Calculated properties

InSbTe₃ (P1̄, No. 2) | PBEsol+D3(BJ) (remark: doubtful: it includes the strain energy of another functional's geometry) | E_form: -0.16 eV per atom
Hf₂ZrSe₃Te₃ (Cm, No. 8), +2% [010] uniaxial strain | PBE+D3(BJ) | a-axis lattice constant: 19.71 angstrom | cell length b: 3.873 angstrom | unit-cell parameter c: 6.374 angstrom | calculated density: 7.290 g/cc | average nearest-neighbor distance: 2.735 angstrom | smallest first-neighbour distance of hafnium: 2.660 angstrom
RuZrTiN₃ (P3m1, No. 156) | RPBE | density of electronic states g(E) within roughly 0.2 eV on either side of the Fermi level: 0.392 states/eV per atom
Ge₅SiN₈ (R3̄m, No. 166), under biaxial strain of -2% in the (101̄0) plane | HSE06@PBE | calculated minimum direct energy gap: 3.415 eV
SiC₃ (Pmm2, No. 25), at 4 GPa | DFT-LDA | density of electronic states g(E) within roughly 0.2 eV on either side of the Fermi level: 0.059 states/eV per atom
Ru3NiSi8 (Pmmm), on the lattice of Co3NiSi8 | GGA-PBEsol | density of electronic states g(E) within roughly 0.4 eV on either side of the Fermi level: 0.331 states/eV per atom
TaMoS₄ (Pm, No. 6) | r²SCAN+rVV10 (remark: doubtful: it includes the strain energy of another functional's geometry) | E_form: -1.14 eV per atom
MgGeO₃ (P4mm, No. 99), at 1 GPa | PBE0@PBE | calculated band gap Eg: 3.86 eV [experimental value: MgGeO3 (Pbca) at ambient pressure: optical gap 5.68 eV (polycrystal, 295 K, diffuse reflectance)]